Simulation summary

HSE06 predicts that Ag16In7SbB8S32 (I-4) has a formation enthalpy of -0.40 eV/atom. r2SCAN+rVV10 predicts that the (100) face of K3Hg8In3 (Immm) has a surface energy σ of 0.43 J/m^2. G0W0 with spin-orbit coupling gives Ag2GaAlO4 (P-3m1) a calculated bandgap of 2.48 eV. r2SCAN+rVV10 gives the (10-3) face of Ba2MgBr6 (P21/c) a surface energy σ of 0.34 J/m^2. r2SCAN gives the (221) surface of A15 V3Si (Pm-3n) a surface energy σ of 2.63 J/m^2. r2SCAN+U predicts that Ni5GeO4(BO3)2 (Pmc21) (remark: the magnetic order is undecided) has a maximum atomic magnetic moment μ_max of 1.68 μ_B, a saturation magnetization of 0.14 T and an energy gain of the FM state over the most stable alternative spin configuration of -22 meV per magnetic atom. r2SCAN+U predicts that BiTiNbO6 (Pna21) has a V/N of 12.3 Å^3/atom. learned potential, on a structure that it relaxed and DFT didn't predicts that the (010) face of Zr3AlC (Cmcm) (slab: large) has a ML-potential ΔE_ads(CO) on the ML-relaxed, not DFT-relaxed, structure of -3.32 eV, a ML-potential ΔE_ads(N2) on the ML-relaxed, not DFT-relaxed, structure of -2.45 eV and a MLIP adsorption energy difference (CO minus N2) on an MLIP-relaxed structure without DFT relaxation of -0.87 eV. r2SCAN+rVV10 predicts that CuSn2Sb3 (R3m) has a net spin moment of 0.00 μ_B/atom. r2SCAN+rVV10 gives the (112) face of CeZrIn6 (P4/mmm) a surface energy σ of 0.90 J/m^2. r2SCAN+rVV10 predicts that Y2C2Te (C2/c) has a V/N of 20.0 Å^3/atom. r2SCAN+rVV10 gives MnTa4C2S4 (P2/m) a net spin moment of 0.00 μ_B/atom. HSE06+D3 gives Pb7BeTi12O32 (Cm) a formation enthalpy of -2.59 eV/atom. r2SCAN+rVV10 predicts that the (10-2) face of Ge4Te3S (P2/c) has a surface energy σ of 0.38 J/m^2. r2SCAN predicts that Ti2Sn (P63/mmc) has a V/N of 18.2 Å^3/atom. When it is measured, the volume is 17.81 Å³/atom (diffraction). HSE06 gives Ba24HfSn7O40 (I-4m2) a formation enthalpy of -2.41 eV/atom. r2SCAN+rVV10 predicts that the (301) face of Zr5N2 (C2/c) has a work function of 3.12 eV. HSE06 predicts that CsAsSe3 (P21/c) has a calculated bandgap of 2.14 eV. r2SCAN gives Na4CuTeO6 (P2/c) a density of 4.50 g/cc, a ΔE vs. competing phases of 19 meV/atom and a cohesive energy of 3.84 eV/atom. r2SCAN predicts that Li2Cu3Zn (R-3m) has a formation enthalpy of -0.11 eV/atom. r2SCAN gives TiNbB2 (Amm2) an E_surf for the lowest-energy termination of the most easily formed face of 2.81 J/m^2. r2SCAN+rVV10 gives Sc2OsZn (Fm-3m) a rigidity modulus of 53 GPa and an elastic modulus (E) of 140 GPa. r2SCAN predicts that the (100) face of Ag2MgGeO4 (I-4) has a surface energy σ of 1.00 J/m^2. r2SCAN+rVV10 predicts that ScZr (P-6m2) has a V/N of 23.7 Å^3/atom.